Q: What does PBE+D3(BJ) give for Sn<sub>2</sub>Li<sub>2</sub>O<sub>5</sub> (space group Ccc2) (+1.5% [010] uniaxial strain)?
A: The average electron effective mass is 0.43 mₑ.

Task: estimate the r²SCAN result for Ga3PSb2 (space group Imm2) (-3.6% biaxial strain in the (010) plane).
Answer: lattice parameter a 4.027 Å, b-axis length 12.79 Å, c-axis lattice parameter 5.680 Å, crystallographic density D<sub>x</sub> 5.490 g/cm^3, mean distance to the closest neighbouring atom 2.424 Å and shortest Ga–X distance (X in the first shell) 2.345 Å

Q: What does AM05 give for Ni<sub>3</sub>Sb (space group P6<sub>3</sub>/mmc) (remark: doubtful: it includes the strain energy of another functional's geometry)?
A: The heat of formation is -0.13 eV per atom.
When Ni3Sb (δ, Pmmn) is measured, the formation enthalpy is -75.3 kJ/mol, or -0.195 eV/atom.

Task: estimate the PBE+D3(BJ) result for InGaS2 (space group P-6m2) (remark: without LO-TO splitting).
Answer: maximum zone-center phonon frequency (no LO-TO splitting) 333 1/cm

Task: estimate the GGA-PBE result for B2 RhTi (space group Pm-3m).
Answer: crystallographic density D<sub>x</sub> 8.329 g/cm^3, mean distance to the closest neighbouring atom 2.693 Å, lattice parameter a 3.109 Å and average of the 8 shortest interatomic distances from the Rh site 2.693 Å
When it is measured, a = 3.126 Å (CsCl type, 1273 K, X-ray diffraction). When RhTi (phase not stated) is measured, the density is 8.31 g/cm³.

Task: estimate the GGA-PBE result for ordered In<sub>0.25</sub>Ga<sub>0.25</sub>Al<sub>0.5</sub>N (space group P3m1) (+3% [0001] uniaxial strain).
Answer: theoretical bandgap 0.87 eV

Task: estimate the HSE06@PBE result for ordered LiTa<sub>0.5</sub>Nb<sub>0.5</sub>O<sub>3</sub> (space group Fm-3m).
Answer: theoretical smallest valence-to-conduction band gap at the same k-point 3.840 eV

Task: estimate the r²SCAN result for a 2D slab of ReTaS<sub>2</sub>Se<sub>2</sub>.
Answer: theoretical bandgap 1.17 eV

Task: estimate the HSE06 result for a sheet of ZrHf3S8 (on the lattice of ZrPb3S8).
Answer: theoretical bandgap 2.47 eV

Q: What does rev-vdW-DF2 give for alpha-SnO (space group P4/nmm)?
A: The volume is 19.3 Å³/atom.
In the lab, it shows a volume of 17.48 Å³/atom (diffraction).

Q: What does GGA-PBE give for cubic cadmium(II) selenide (space group F-43m) (at 4 gigapascals)?
A: The volume is 27.5 Å³/atom.
As measured, CdSe (P63mc) at ambient pressure has a volume of 28.05 Å³/atom (diffraction).

Q: What does HSE06@PBE give for ordered Sn<sub>0.5</sub>Ge<sub>0.25</sub>Si<sub>0.25</sub>O<sub>2</sub> (space group Pm) ((001)-plane biaxial strain: +1.5%, cell clamped out of plane)?
A: The theoretical bandgap is 2.96 eV.

Q: What does HSE06@PBE give for CdSnO3 (space group C2/m) (-3% biaxial strain in the (001) plane)?
A: The theoretical smallest valence-to-conduction band gap at the same k-point is 2.090 eV.
Experimentally, unstrained CdSnO3 (Pnma) has a band gap of 3.0 eV (powder).

Q: What does MACE-MPA-0 (machine-learned potential) give for Ru<sub>2</sub>TiSrSi<sub>2</sub> (space group P4mm)?
A: The heat of formation is -0.49 eV per atom.

Task: estimate the r2SCAN+rVV10 result for NiHf<sub>2</sub> (space group I4/mcm) (remark: doubtful: it includes the strain energy of another functional's geometry).
Answer: heat of formation -0.33 eV per atom

Task: estimate the LDA result for ordered Sn<sub>0.5</sub>Ge<sub>0.5</sub>Se<sub>0.5</sub>Te<sub>0.5</sub> (space group P4/mmm).
Answer: bulk modulus K 58 GPa